DFT results

| crystal | space group | method | volume per atom [A^3/atom] | expt. |
|---|---|---|---|---|
| La12Y11AlO24(O2)12 | Cm | r2SCAN | 14 | - |
| Ca16Zr15WO48 | P-1 | PBEsol | 13 | - |
| Hg5Te4S | Imm2 | r²SCAN+rVV10 | 33 | - |
| Rb2NaAu2 | Immm | r2SCAN | 36 | - |
| YBi3Nb12O36 | Cm | r²SCANh | 13 | - |
| CaGeN2 | I-42d | HSE06+D3 | 13 | - |
| La2SiP | Cmcm | HSE06 | 27 | - |
| DyZnPO | R-3m | r2SCAN | 16 | - |
| ferrous metasilicate (FeSiO3) | C2/c | r²SCAN+U | 11 | FeSiO3 (Pbca): volume 10.94 Å³/atom (297 K, diffraction) |
| Pd8SnSe15O40 | P1 | HSE06+D3 | 14 | - |
| PrO(NO3) | Aem2 | r²SCAN+D4 | 13 | - |
| Ba4GeO | C2/c | r2SCAN | 44 | - |
| Tl2Mg(CO3)2 | R-3m | r²SCAN+rVV10 | 13 | - |
| CuZn8Ta15N32 | C2 | r2SCAN | 12 | - |
| FeO | Immm | r²SCAN+U | 10 | FeO (R-3m): volume 10.05 Å³/atom (10 K, diffraction) |
| ZnSnAsP | I212121 | r2SCAN | 24 | - |